Crystal; Symmetry; Case; Method; Remark; Result; observed
wurtzite GaAs; P63mc, no. 186; under 2 GPa pressure; GFN1-xTB (tight binding); -; volume 23.3 Å³/atom; GaAs (F-43m) at ambient pressure: volume 22.59 Å³/atom (diffraction)
LaGaSc2O6; R3; -3.6% biaxial strain in the (10-10) plane; r²SCAN; -; computed band gap 4.68 eV; -
rock-salt MgS; Fm-3m; -1% biaxial strain in the (001) plane; GGA-PBEsol; -; mean electron mass 0.34 m_e; -
cubic perovskite PbSnO3; Pm-3m, no. 221; relaxed from Pmmm; GW (G₀W₀@PBE); -; computed band gap 2.22 eV; PbSnO3 (Fd-3m): band gap 2.8 eV (powder, UV-vis diffuse reflectance)
Cs2FeCdC6N6; Fm-3m; -2.4% biaxial strain in the (001) plane; GGA-PBE; -; "density 3.196 g/cm³; mean distance to the nearest neighbour 1.608 Å; shortest distance from Cs to its first shell of neighbours 3.744 Å; longest distance from Cs to its first shell of neighbours 3.894 Å; strain normal to the (001) plane 1.861 %"; -
MgCd4SSe4; Imm2, no. 44; -; PET-MAD-S 1.6+D3(BJ) (machine-learned potential); -; energy of formation -0.92 eV/atom; -
monoclinic MnSb2S4; -; (001) plane strained biaxially by -1.5%; r2SCAN+rVV10; -; net moment 0.71 μB/atom; -
rock salt YP; -; -; r²SCAN; -; density of states within about 0.2 eV of the Fermi level 0.074 states/eV per atom; -
In2PAs; P-4m2; +1.5% biaxial strain in the (001) plane; DFT-LDA; without LO-TO splitting; top optical phonon 300 cm-1; -
Ca4PdO6; R-3c, no. 167; -3.6% (0001) biaxial strain, out-of-plane dimension fixed; HSE06@PBE; -; computed smallest direct gap 3.613 eV; -
As4Se3S3; -; sheet, uniaxial ε = +4% along the shortest lattice translation; MACE-MPA-0 (machine-learned potential); -; "energy relative to the unstrained cell 1.478 meV/atom; uniaxial stress, positive in tension 0.222 N/m"; -
Pt4SiPb3; Pm, no. 6; -; r²SCAN; doubtful; "lattice constant a 6.737 Å; lattice constant b 3.667 Å; β of the conventional cell 95.38 °"; -
W3Ti4MoSi8; Pm; +1.6% biaxial strain in the (010) plane, other dimensions held; SevenNet-l3i5 (machine-learned potential); -; "energy relative to the unstrained cell 9.823 meV/atom; mean in-plane stress, positive in tension 6.480 GPa"; -
vacancy-ordered double perovskite Rb2TeCl6; Fm-3m; -; r²SCAN; without LO-TO splitting; top optical phonon 292 cm-1; highest zone-centre phonon 300 cm⁻¹ (powder, Raman)
MgScAlO4; R3m, no. 160; with the lattice vectors of CdScAlO4; GGA-PBEsol; -; hole mass (harmonic mean over directions) 1.408 m_e; -
Hf3Nb2C5; I4/mmm; -; PET-MAD-S 1.6 (machine-learned potential); -; "shear modulus (Hill average) 177.7 GPa; Young's modulus (Hill average) 429.2 GPa; elastic constant C11 480.6 GPa; elastic constant C12 170.1 GPa; elastic constant C13 83.43 GPa; elastic constant C33 567.1 GPa"; -